ThCr2Si2-type BaPd<sub>2</sub>As<sub>2</sub> (#139), +1.2% biaxial strain in the (001) plane | GGA-PBEsol | cell volume per atom: 20.9 Å^3/atom
Nb<sub>3</sub>V<sub>3</sub>As<sub>2</sub> (#155) | GGA-PBE | cell volume per atom: 15.2 Å^3/atom
Cs<sub>2</sub>PbSe<sub>3</sub> (#12) | WC | cell volume per atom: 39.4 Å^3/atom
Hf<sub>3</sub>Ti<sub>4</sub>N<sub>7</sub> (#12) | PET-OMAD-S (machine-learned potential) | cell volume per atom: 10.3 Å^3/atom
FeSi-type RuSi (P213), +1% biaxial strain in the (001) plane | GGA-PBEsol | cell volume per atom: 13.0 Å^3/atom
Fe2Co3Pt (Cmmm), -3% uniaxial strain along [001] | EAM (force field) | cell volume per atom: 11.4 Å^3/atom
In<sub>4</sub>GaAl<sub>2</sub>P<sub>7</sub> (#160) | SevenNet-0+D3(BJ) (machine-learned potential) | cell volume per atom: 23.1 Å^3/atom
2H-GaSb, at 2 GPa | LAK | cell volume per atom: 29.6 Å^3/atom
moschelite (HgI), at 3 GPa | SevenNet-0+D3(BJ) (machine-learned potential) | cell volume per atom: 31.0 Å^3/atom; vs experiment: HgI (I4/mmm) at ambient pressure: volume 34.92 Å³/atom (150 K, diffraction)
stishovite (SiO<sub>2</sub>) | PBEsol+D3(BJ) | cell volume per atom: 7.8 Å^3/atom; vs experiment: volume 7.75 Å³/atom (diffraction)
Co<sub>2</sub>PdPtNi<sub>2</sub> (#156) | GGA-PBEsol | cell volume per atom: 12.2 Å^3/atom
CuAsBr<sub>4</sub> (#12), at 1.5 GPa | MACE-MPA-0+D3(BJ) (machine-learned potential) | cell volume per atom: 24.5 Å^3/atom
GaB5N4P2 (P3m1) | PBE+D3(BJ) | cell volume per atom: 11.0 Å^3/atom
ordered AlP<sub>0.875</sub>As<sub>0.125</sub> (#146) | GFN1-xTB (tight binding) | cell volume per atom: 19.8 Å^3/atom
CsCl-type CaHg (Pm-3m) | SevenNet-l3i5 (machine-learned potential) | cell volume per atom: 27.6 Å^3/atom
wurtzite SnC, -0.75% biaxial strain in the (0001) plane | PET-MAD-S 1.6 (machine-learned potential) | cell volume per atom: 15.9 Å^3/atom